DFT results

crystal	symmetry	system	measured	method	result
Cs2MgH4	Pnma, No. 62	-	-	r2SCAN	formation energy from the elements -0.33 eV per atom
BaSbBr	Pnma, No. 62	-	-	PBE	net spin moment 0.00 μB/atom
beta-Mg3As2	P-3m1	-	Mg3As2 (Pn-3m): volume = 22.70 Å³/atom (diffraction)	r2SCAN, at 300 K with vibrations	vibrationally corrected r²SCAN volume at 300 K 21.56 A^3/atom
MnTcBr6	R-3, No. 148	-	-	r2SCAN+U	density ρ 4.84 g/cc; energy relative to competing phases 62 meV/atom
Hg5Ga2Ge2Se11	P1, No. 1	-	-	r2SCAN	calculated min. direct gap 1.37 eV
CsAuHg	Cmcm, No. 63	-	-	mBJ	calculated minimum direct gap minus fundamental gap with the modified Becke–Johnson potential 0.74 eV
Y3RuAl3Si2	P-62m, No. 189	-	-	r2SCAN	net spin moment 0.00 μB/atom
Mn4FePt5	P4/m, No. 83	-	-	r2SCAN	density ρ 14.21 g/cc; energy relative to competing phases 27 meV/atom; cohesive energy Ec 5.25 eV per atom; N(EF) 0.32 per eV per atom
RaFeO3	P-3m1, No. 164	-	-	r2SCAN+U	formation energy from the elements -2.08 eV per atom
K5BeO3I	Ima2	-	-	r2SCAN	net spin moment 0.00 μB/atom
LuHfTaO6	C2/c, No. 15	-	-	HSE06	calculated min. direct gap 5.78 eV; density ρ 9.97 g/cc; energy relative to competing phases 35 meV/atom
monoclinic KBiFe2O5	-	double counting: following, kelvin: 600	KBiFe2O5 (orthorhombic, brownmillerite family, Pna21): band gap = 1.59 eV (direct)	PBEsol+DMFT at 600 K, paramagnetic	band gap of the paramagnetic state from DMFT 3.5 eV; largest PM-state long-lived site magnetic moment along one axis calculated with DMFT 4.7 μ_B; largest equal-time local moment ⟨m_z²⟩^(1/2) from dynamical mean-field theory (DMFT) 4.68 μ_B
Au4BrCl3	Pmm2, No. 25	compare: mixture	-	PBE against the same mixture	formation energy from competing phases (GGA-PBE) 5 meV/atom
Ac2MnPdO6	Fm-3m, No. 225	-	-	HSE06	volume per atom 12.7 A^3/atom
CuZn2Ti2F14	P2_1, No. 4	-	-	r2SCAN+U	formation energy from the elements -3.02 eV per atom
FeO	C2/c, No. 15	-	FeO (Fm-3m): formation enthalpy = -272 kJ/mol, or -1.41 eV/atom	r2SCAN	formation energy from the elements -1.26 eV per atom